First-principles data

| Compound | Symmetry | Case | Method | Remark | top zone-centre optical mode [1/cm] | measured |
|---|---|---|---|---|---|---|
| Ru$_4$HgPb | P$\bar{6}$m2, #187 | - | MACE-MPA-0 (machine-learned potential) | without LO-TO splitting | 207 | - |
| Mg2GeO4 | P-3m1 | -0.5% biaxial strain in the (0001) plane | DFT-PBE | without LO-TO splitting | 750 | unstrained Mg2GeO4 (Fd-3m): highest zone-centre phonon = 777 cm⁻¹ (powder, Raman) |
| rock-salt YSe | Fm-3m | - | DFT (r2SCAN) | without LO-TO splitting | 206 | - |
| HfZrO$_4$ | Cmmm, #65 | - | DFT-PBEsol | without LO-TO splitting | 784 | - |
| beta-Si3N4 | P63/m | started as P63/m | DFT-PBEsol | without LO-TO splitting | 1043 | highest zone-centre phonon = 1045 cm⁻¹ (beta, ceramic, 300 K, micro-Raman) |
| HfZrGe$_2$O$_8$ | I$\bar{4}$, #82 | - | MACE-MPA-0 (machine-learned potential) | without LO-TO splitting | 729 | - |
| Sr$_2$N | R$\bar{3}$m, #166 | ε_[0001] = +2.4%, uniaxial | PET-OMAD-S (machine-learned potential) | without LO-TO splitting | 346 | - |
| Zr$_3$Nb$_3$Ga$_2$ | Pmm2, #25 | - | PET-MAD-S 1.6 (machine-learned potential) | without LO-TO splitting | 214 | - |
| Ge3Si5 | Amm2 | -2% biaxial strain in the (100) plane | Tersoff (force field) | without LO-TO splitting | 545 | - |
| mixed-valence perovskite CsAuCl$_3$ | - | +2.4% axial strain along [001] at fixed cross-section | DFT-PBEsol | without LO-TO splitting | 327 | - |
| KLiAu$_2$S$_2$ | Amm2, #38 | under biaxial strain of +1.6% in the (001) plane, other dimensions fixed | r2SCAN+D3(BJ)-ATM | without LO-TO splitting | 335 | - |
| CoFeB | Ima2, #46 | - | PET-OMat-S (machine-learned potential) | without LO-TO splitting | 532 | - |
| trigonal Te | - | - | DFT (LDA) | without LO-TO splitting | 126 | highest zone-centre phonon = 140 cm⁻¹ (trigonal, 300 K, Raman scattering) |
| cubic perovskite CdZrO$_3$ | - | - | MACE-MPA-0 (machine-learned potential) | without LO-TO splitting | 595 | - |
| CuScSn2O6 | Pmm2 | - | MACE-MPA-0 (machine-learned potential) | without LO-TO splitting | 675 | - |
| Ga$_3$AsSb$_2$ | I$\bar{4}$m2, #119 | - | DFT-PBEsol | without LO-TO splitting | 237 | - |
| 2H-SiC | P6$_3$mc, #186 | (11$\bar{2}$0) plane strained biaxially by +1% | MACE-MPA-0 (machine-learned potential) | without LO-TO splitting | 813 | unstrained SiC (3C (zinc blende), F-43m): highest zone-centre phonon = 797.5 cm⁻¹ (292 K, FTIR reflectance) |
| GeSiO$_4$ | Cmmm, #65 | sheared by +4.5% between the [010] and [100] axes | DFT-PBE | without LO-TO splitting | 843 | - |
| SiGe | Pmma | +5.4% shear strain between [010] and [100] | DFT-PBEsol | without LO-TO splitting | 475 | Si0.5Ge0.5 (diamond-type random alloy, Fd-3m): highest zone-centre phonon = 490 cm⁻¹ (film, 300 K, Raman scattering) |
| TiNb2N3 | P-3m1 | - | MACE-MPA-0 (machine-learned potential) | without LO-TO splitting | 531 | - |
| Al$_2$NP | R3m, #160 | - | PBE+D3(BJ) | without LO-TO splitting | 649 | - |
| CuHf | Pm-3m | - | DFT-PBEsol | without LO-TO splitting | 149 | - |
| Na$_5$Cl$_4$Br | R$\bar{3}$m, #166 | (0001) plane strained biaxially by -2.25% | DFT-PBEsol | without LO-TO splitting | 255 | - |
| Al$_5$P$_3$As$_2$ | I$\bar{4}$m2, #119 | - | DFT (r2SCAN) | without LO-TO splitting | 463 | - |